HfZrSSe3 [Cm] by PET-MAD-S 1.6+D3(BJ) (machine-learned potential) => ΔEf -1.64 eV/atom
Ge2Te3 [P-31m], sheet, 4 layers by r²SCAN+rVV10 => cleavage energy Ecl 0.35 J m-2
Ga3N2P [R3], In dopant on a Ga site (In_{Ga}) (next to 3 N and 1 P), 1 of 24 replaced by evGW@r²SCAN => calculated largest gap near EF 1.051 eV, calculated gap between the highest occupied and lowest unoccupied levels 1.051 eV
AgAuPdSn [P3m1], (11-20) surface, 4.6-Å-thick slab by HSE03 => E_vac − EF 4.62 eV
HfPo [Fm-3m], (001) surface, 8.9 Å film by PBEsol+SOC => E_vac − EF 3.53 eV
MgLa2YO [P4/mmm] by HISS => mean density of states in a window of roughly ±0.4 eV centred on EF 0.698 states/eV per atom
lithium zirconate [Cmmm], (0 1 0) surface, 9.5-Å-thick slab by vdW-DF-cx => ionization potential (IP) 5.95 eV
Ga2AlP3 [Cm], neutral P vacancy (site 3 of 6), 36-atom cell, from the pure elements by r2SCAN meta-GGA => ΔEf 4.04 eV
EuIrSn2 [Cmcm], (0 1 0) surface, 16.5-Å-thick slab by HISS => calculated bandgap energy 0.00 eV
SrCaNiZn [R3m], (11-20) surface, 8.3-Å-thick slab by DFT (PBEsol) => E_vac − EF 3.01 eV
InB3P4 [P-4m2], Se dopant on a P site (Se_{P}) (next to 4 B), 6.25% Se doping by r2SCAN meta-GGA => mean density of states in a window of roughly ±0.4 eV centred on EF 0.139 states/eV per atom
TiWO3 [C2/m], (100) surface, 15.6 Å film by r2SCAN meta-GGA => nearest-neighbor distance averaged over all atoms 1.979 Å, height difference between the highest and lowest nuclei in the film 15.47 Å, smallest interatomic separation 1.788 Å
Ti3PdPt2Ge2Si [Amm2] by DFT (PBEsol) (remark: doubtful: the average over energy may be far from the value at the Fermi level itself, and can even change the other way) => mean density of states in a window of roughly ±0.4 eV centred on EF 0.649 states/eV per atom
Rh4PtGa5 [P4/mmm], (110) surface, 6.2 Å film by DFT-LDA (remark: doubtful: it includes the strain energy of another functional's geometry) => surface energy 1.79 J m-2
Ca2AlGeP [P21/m], neutral Al vacancy (V_{Al}), 30-atom host supercell by HSE06 hybrid DFT (remark: doubtful) => cell spin magnetic moment 0.500 Bohr magnetons, maximum atom-resolved spin moment 0.182 Bohr magnetons
In10AlGaP12 [Cm] by DFT (PBEsol) => mean atomic volume 24.5 A^3/atom
TiTaNbRu3 [P4mm] by DFT (PBEsol) => frequency of the lowest Γ-point optical mode (negative values denote imaginary frequencies) 81.55 cm^-1
Fe3Ni3Pt8In2 [Fmm2] by r2SCAN meta-GGA => mean density of states in a window of roughly ±0.4 eV centred on EF 0.547 states/eV per atom, near-EF spin polarization -46.18 %, maximum atom-resolved spin moment 3.448 Bohr magnetons, mixing enthalpy with respect to Pmmm Fe3Pt4In and Pmmm Ni3Pt4In -47.94 meV/atom
Y3GaN [Cmcm] by r2SCAN meta-GGA => a 3.646 Å, lattice parameter b 12.47 Å, lattice parameter c 9.476 Å
Ca2MgCoRh [C2/c] by MACE-MPA-0 (machine-learned potential) => Debye temperature (elastic) 258.0 K
MgHf2Ni2 [P4/mbm], (1 0 0) surface, 14.4-Å-thick slab by vdW-DF-cx (remark: doubtful: it includes the strain energy of another functional's geometry) => surface energy 2.21 J m-2
Ag3Pd5 [Imm2] by DFT (PBEsol) => mean density of states in a window of roughly ±0.4 eV centred on EF 0.950 states/eV per atom, mixing enthalpy (reference states: Ag and Pd, both in space group P63/mmc) -30.45 meV/atom
Au2InSn, (11-20)-oriented slab, around 8 Å in thickness, indices relative to the ordered structure's axes, outermost In exchanged for Al by DFT (PBEsol) => E_vac − EF 4.64 eV
MgSn2O5 [Cmc21], Cl dopant on an O site (Cl_{O}) (site 5 of 5), 10% Cl doping by HSE06 hybrid DFT => calculated largest gap near EF 1.826 eV, calculated gap between the highest occupied and lowest unoccupied levels 0.000 eV
β′-molybdenum trioxide, Al dopant on a Mo site (Al_{Mo}) (site 2 of 2), 1 of 8 replaced by AM05 (remark: doubtful) => calculated largest gap near EF 0.816 eV [expt.: undoped MoO3 (Pnma): band gap 2.8 eV (powder, diffuse reflectance)]
barium aluminum tantalate [Fm-3m], W dopant on a Ta site (W_{Ta}), 1 of 4 replaced by mBJ => calculated largest gap near EF 3.518 eV, calculated gap between the highest occupied and lowest unoccupied levels 0.000 eV
MnNiSn [P63/mmc], (11-20) surface, 6.5-Å-thick slab by DFT (PBEsol) => net magnetization 1.19 μB/atom
Ba2Ir2AlIn7 [P2/m] by PET-OMat-S (machine-learned potential) => ΔEf -0.40 eV/atom
Ca3PClBr2 [P4/mmm] by rSCAN => calculated bandgap energy 2.06 eV
Sc12TiIn3 [P4/mmm] by PBEsol+DMFT => maximum dynamically screened moment of a d shell in the paramagnetic state 0.459 Bohr magnetons, maximum equal-time d-shell moment 1.764 Bohr magnetons
MgCd3SeTe3 [P3m1], (11-20) surface, 11.3-Å-thick slab by HISS => calculated bandgap energy 2.60 eV
K2Al2SeS3 [P1] by HSE06 hybrid DFT => avg. distance from Se to its 2 NNs 2.395 Å